Simulation summary

According to PBEsol, the neutral Pt vacancy (V_Pt) in PtCu5 in Cmmm (36-atom cell) has a N(E) within ~0.4 eV of E_F of 0.340 states/eV per atom.
At the LDA level, the neutral Sb vacancy (V_Sb) in K2SbNbO6 in Pmm2 (40-atom cell, from the pure elements) (remark: doubtful: it includes the strain energy of another functional's geometry) shows a formation energy E_f of 11.38 eV.
At the revTPSS level, a PbGeSSe(100) slab in Pmn21 (8.1 Å film) (remark: doubtful: it includes the strain energy of another functional's geometry) shows a surface energy σ of 0.18 J m-2.
At the PBEsol level, NiAg2Cu3 in C2/m shows a N(E) within ~0.2 eV of E_F of 0.449 states/eV per atom.
According to PBE, orthorhombic PtSi in Pnma has a N(E) within ~0.2 eV of E_F of 0.247 states/eV per atom.
At the PBEsol level, a Cd3ZnS2Se2(010) slab in Cm (6.2 Å film) shows an average distance from each atom to its closest neighbor of 2.421 Å, a film thickness (nucleus to nucleus) of 4.560 Å and a minimum interatomic distance of 2.244 Å.
At the PBEsol level, Cd substituting for Cu in CuSe2 in Pnnm (1 in 8) shows a N(E) within ~0.4 eV of E_F of 0.426 states/eV per atom.
According to r2SCAN, the (110) surface of zinc-blende GaBi in F-43m (6.7 Å film) (remark: doubtful: it includes the strain energy of another functional's geometry) has a surface energy σ of 0.42 J m-2.
At the r2SCAN level, Hf at the Zr position (Hf_Zr) in CuAl2-type Zr2Ni (1 in 16) (remark: doubtful: it includes the strain energy of another functional's geometry) shows a ΔE_sub of 0.00 eV.
At the LDA level, the neutral Al vacancy (V_Al) in 2H-aluminum nitride (36-atom cell) shows a net magnetic moment of the simulation cell (spin only) of 3 Bohr magnetons and a maximum local spin moment of 0.401 Bohr magnetons.
According to MACE-MPA-0 (machine-learned potential), Cd at the In position (Cd_In) (site 1 of 2) in AgCuIn2Te4 in I-4 (1 in 8) has a ΔE_sub of 0.05 eV.
As measured, TaNO (C2/m) has a band gap of 2.03 eV (powder, optical). At the PBEsol level, γ-TaNO shows a computed energy gap of 2.19 eV.
At the PBEsol level, an ordered In0.5Ga0.5Sb(11-20) slab in P3m1 (8.9 Å film) shows an ionization potential of 4.78 eV.
At the PBEsol level, the (100) surface of α-ZrSi in Pnma (10.4 Å film) shows an average distance from each atom to its closest neighbor of 2.559 Å, a film thickness (nucleus to nucleus) of 8.831 Å and a minimum interatomic distance of 2.427 Å.
According to PBE, ordered Mg0.5Zn0.5O in P3m1 has a mean atomic volume of 12.3 Å³ per atom.
At the PBEsol level, a neutral In-on-P antisite (In_P) (next to 2 Ga and 2 In) in In3GaP2As2 in Pmm2 (32-atom cell) shows a mean outward relaxation of the nearest neighbours around the defect of 0.188 Å and a largest displacement magnitude among host-lattice atoms of 0.246 Å.